Computed values

Q: What does r2SCAN meta-GGA give for AuRaSeF (No. 129) (biaxially strained by -1.5% in the (110) plane, cell otherwise fixed)?
A: The strain energy per atom is 3.975 meV per atom and the average of the two in-plane principal stresses (tension taken as positive) is -1.873 GPa.

Task: estimate the PET-OMat-S (machine-learned potential) result for Co3In2Ge2 (Immm).
Answer: formation enthalpy 0.00 eV/atom

Task: estimate the r2SCAN meta-GGA result for K$_6$B$_2$Sb$_3$As (No. 1).
Answer: volumetric mass density 2.710 g/cm³, mean nearest-neighbor separation 2.620 Å, lattice parameter a 6.915 Å, cell length b 6.951 Å, unit-cell parameter c 9.624 Å and average distance between each Sb atom and its closest neighbour 2.083 Å

Q: What does r2SCAN meta-GGA give for ZnSiSb$_2$ (No. 33) (remark: without LO-TO splitting)?
A: The highest Γ-point phonon frequency is 351 1/cm.

Task: estimate the HSE06 hybrid DFT result for BiNaFr$_2$H$_2$F$_4$ (No. 139).
Answer: formation enthalpy -1.73 eV/atom

Q: What does SevenNet-0 (machine-learned potential) give for CdPb$_6$Se$_7$ (No. 139) (remark: without LO-TO splitting)?
A: The highest Γ-point phonon frequency is 162 1/cm.

As measured, CaGe2O5 (P-1) has a volume of 11.35 Å³/atom (diffraction).
Task: estimate the HISS result for triclinic CaGe$_2$O$_5$.
Answer: average volume per atom 11.2 Å3/atom

Q: What does TASK give for Ti$_2$N$_2$O (No. 139) (using the Zr$_2$N$_2$O cell parameters)?
A: The calculated direct gap E$_g$,dir is 1.666 eV.

Q: What does HSE06 hybrid DFT give for Ni$_2$VSi$_2$ (No. 139) (using the TaNi$_2$Si$_2$ cell parameters)?
A: The net magnetic moment μ is 0.22 Bohr magnetons per atom.

In experiments on LaMg3 (Fm-3m), the band gap is 0 eV (a metal, no gap).
Q: What does HSE06 hybrid DFT give for LaMg$_3$ (No. 139)?
A: The calculated electronic band gap is 0.00 eV.

Q: What does r2SCAN meta-GGA give for SnCu$_{10}$Ge (No. 12) (under 6 GPa)?
A: The N(E) within ~0.4 eV of E$_F$ is 0.269 states/eV per atom.

Task: estimate the DFT (PBEsol) result for CdSnGe2As4 (I-4).
Answer: N(E) within ~0.4 eV of E$_F$ 0.449 states/eV per atom and maximum zone-centre phonon frequency ω$_{max}$ of the modelled cell 236.5 1/cm

Q: What does rVV10 give for Heusler InPd$_2$Mg (remark: without LO-TO splitting)?
A: The highest Γ-point phonon frequency is 230 1/cm.

Task: estimate the SCAN result for InScN$_2$ (No. 166).
Answer: calculated electronic band gap 1.44 eV

Q: What does r2SCAN meta-GGA give for Ca$_5$B$_3$O$_9$F (No. 8) (remark: without LO-TO splitting)?
A: The highest Γ-point phonon frequency is 1342 1/cm.

Task: estimate the r2SCAN+rVV10 result for VTa$_2$Ge$_6$ (No. 21).
Answer: average volume per atom 15.5 Å3/atom